DFT results

Calculations on PdPtCs4F12 (R-3m, rhombohedral) with PBE yield a volume of 22 Å³ per atom. With PW91, we obtain for PtCoOSe (R3m) (+0.75% uniaxial strain along [1-100]) a volume of 14 Å³ per atom. Calculations on NiPtGeSi (Pm, monoclinic) ((010) biaxial strain, ε = +2%) with PET-OMat-S (machine-learned potential) yield a volume of 15 Å³ per atom. Calculations on FeZn13 (C2/m) with MACE-MPA-0 (machine-learned potential) yield a volume of 15 Å³ per atom. In the lab, FeZn13 (C2/m) shows a volume of 14.66 Å³/atom (293 K, diffraction). With r2SCAN, we obtain for AlCuSiO4 (I2_12_12_1, orthorhombic) (at p = 3 GPa) a volume of 11 Å³ per atom. With rev-vdW-DF2, we obtain for Tl2MgC2 (P-3m1, trigonal) a volume of 17 Å³ per atom. With GFN1-xTB (tight binding), we obtain for GaAlP2 (P-4m2) (-1.5% uniaxial strain along [100]) a volume of 22 Å³ per atom. With PBEsol, we obtain for CoAuCu2Sn4 (P2/m) (-2% biaxial strain in the (001) plane) a volume of 18 Å³ per atom. With r2SCAN, we obtain for AlGaIn2N4 (Pm, monoclinic) (uniaxial strain ε = -1% along [010]) a volume of 13 Å³ per atom. With LDA, we obtain for L12 Al3Y (Pm-3m, cubic) a volume of 18 Å³ per atom. With optB88-vdW, we obtain for alpha-Bi a volume of 37 Å³ per atom. Experiment gives it a volume of 35.39 Å³/atom (diffraction). Calculations on tetragonal WSi2 (uniaxial strain ε = -3% along [100]) with MACE-MPA-0 (machine-learned potential) yield a volume of 13 Å³ per atom. Experiment gives unstrained WSi2 (I4/mmm) a volume of 13.48 Å³/atom (diffraction). With PW91, we obtain for antifluorite Na2Te a volume of 33 Å³ per atom. Experimentally, it has a volume of 32.42 Å³/atom (diffraction). Calculations on Au (Im-3m, cubic) with LDA yield a volume of 17 Å³ per atom. Experiment gives Au (Fm-3m) a volume of 16.96 Å³/atom (diffraction). Calculations on Cd2HgSeTe2 (P3m1) with PBEsol yield a volume of 32 Å³ per atom. Calculations on Al3Ga2InN6 (Cm, monoclinic) with LDA yield a volume of 11 Å³ per atom. With PBE+D3(BJ), we obtain for ScLiS2 (P3m1, trigonal) ((0001) biaxial strain, ε = +1.5%) a volume of 21 Å³ per atom. With PET-OMat-S+D3(BJ) (machine-learned potential), we obtain for CoVSi (F-43m, cubic) (uniaxial strain ε = +2% along [001]) a volume of 13 Å³ per atom. In experiments on unstrained CoVSi (Pnma), the volume is 12.23 Å³/atom (293 K, diffraction). Calculations on Ni3CoSi2 (Pmc2_1, orthorhombic) with PBEsol yield a volume of 11 Å³ per atom. With PBEsol, we obtain for Ag3SnP7 (P21/m) (+1% biaxial strain in the (001) plane) a volume of 20 Å³ per atom. In the lab, unstrained Ag3SnP7 (P21/m) shows a volume of 19.82 Å³/atom (diffraction). With SevenNet-0 (machine-learned potential), we obtain for TlZnGd (P6_3/mmc, hexagonal) ((0001) biaxial strain, ε = -0.8%) a volume of 24 Å³ per atom. Calculations on GaInYN3 (I4mm, tetragonal) with PBE yield a volume of 13 Å³ per atom. With PBEsol, we obtain for WMoO6 (P4/nmm) (-3% biaxial strain in the (001) plane) a volume of 14 Å³ per atom. With WC, we obtain for rock-salt ScS (Fm-3m) a volume of 17 Å³ per atom. Experiment gives ScS (Fm-3m) a volume of 17.23 Å³/atom (diffraction). Calculations on MoTaN2 (P-3m1, trigonal) with PBEsol yield a volume of 10 Å³ per atom. With r2SCAN, we obtain for La2Mg17 (R-3m) a volume of 25 Å³ per atom. Measurements on La2Mg17 (P63/mmc) find a volume of 25.05 Å³/atom (diffraction). Calculations on Al3Pt2 (P-3m1, trigonal) with PBE yield a volume of 16 Å³ per atom. With PBE+D3(BJ), we obtain for Cu2AsCl (P-6m2, hexagonal) (at p = 4 GPa) a volume of 18 Å³ per atom. Calculations on A15 Cr3Ge with PET-OMAD-S (machine-learned potential) yield a volume of 12 Å³ per atom. With LDA, we obtain for HfTe2 (P-3m1) a volume of 27 Å³ per atom. Calculations on PdNi3 (Fm-3m, cubic) (at p = 7.5 GPa) with PBEsol yield a volume of 11 Å³ per atom. With rev-vdW-DF2, we obtain for MoMnAs2Cl2 (Cm, monoclinic) ((001) biaxial strain, ε = +1.6%) a volume of 20 Å³ per atom.